Computed values

At the r2SCAN level, Ba2Y2Ag2SeS5 [Cm] (on the lattice of Ba2La2Ag2SeS5) shows a mean electronic relative permittivity of 5.864 and a long-wavelength refractive index (mean over directions) of 2.422. According to rVV10, GaInAsSb [P3m1] (+1.5% biaxial strain in the (11-20) plane) has a calculated band gap of 0.00 eV. According to r2SCAN, I5 Na2 Rb3 [Immm, #71] has a highest zone-centre vibration of the computed cell of 168.0 cm⁻¹. According to WC, Co2 Si1 Sn2 [P-3m1, #164] has a volume of 17.0 Å³ per atom. According to r2SCAN, C2 Cu1 Na1 [P4/mmm, #123] (+1% [100] uniaxial strain) has an energy relative to the unstrained cell of 0.216 meV/atom and a uniaxial stress, positive in tension of 0.404 GPa. At the PBEsol+DMFT level, TiNbSiC [P63mc] shows a largest lasting moment of a d shell in the paramagnet of 0.086 μB, a largest instantaneous moment of a d shell of 1.692 μB and a mass enhancement of the quasiparticles of 1.086. According to r²SCAN+D3(BJ), Al2 Au1 Li1 S4 [I-4, #82] has a formation energy of -1.16 eV per atom. According to rVV10, TiSn3S6Te2 [P3m1] (-3% uniaxial strain along [11-20]) has a volume of 24.6 Å³ per atom. At the PET-OMat-S (machine-learned potential) level, Nb4 S1 Se3 [P-6m2, #187] (remark: without LO-TO splitting) shows a highest zone-center phonon of 327 cm⁻¹. At the r2SCAN level, CaMoSe4 [I41/a] shows a lowest optical phonon at the zone centre (negative if imaginary) of 18.14 cm⁻¹. According to r2SCAN, Br1 Cl3 Li4 [Pm-3m, #221] (-1.2% equibiaxial strain in (001)) has a lowest optical phonon at the zone centre (negative if imaginary) of 90.99 cm⁻¹. According to HSE06, Au2 Ba1 P4 [Fddd, #70] has a lattice constant a of 6.401 Å, a lattice constant b of 9.106 Å, a lattice constant c of 22.49 Å, a density of 6.638 g/cm³, a mean distance to the nearest neighbour of 2.416 Å and a shortest distance from Au to its first shell of neighbours of 2.363 Å. In experiments on it, a = 6.517, b = 8.867, c = 21.844 Å (293 K, diffraction, on the paper's own axes). At the r2SCAN level, Nb1 Pt2 [Immm, #71] (+0.8% equibiaxial strain in (001)) shows a volume of 16.0 Å³ per atom. In the lab, unstrained Nb1 Pt2 (Immm) shows a volume of 15.60 Å³/atom (diffraction). According to HSE06+D3, Br2 Cl1 Sc1 [P1, #1] has an energy of mixing from ScBr3 and ScCl3 in the R-3 structure of 2.711 meV/atom. At the PBEsol level, Al5 In1 P6 [C222, #21] shows a formation energy of -0.51 eV per atom. At the GFN1-xTB (tight binding) level, Ag4 Cl1 I3 [Pm-3m, #221] shows a shear modulus (Hill average) of 14.69 GPa, a Young's modulus (Hill average) of 40.48 GPa, a highest zone-centre vibration of the computed cell of 127.2 cm⁻¹, a Poisson's ratio (Hill average) of 0.378, a longitudinal speed of sound in a polycrystal of 3.414 km/s and a transverse speed of sound in a polycrystal of 1.514 km/s.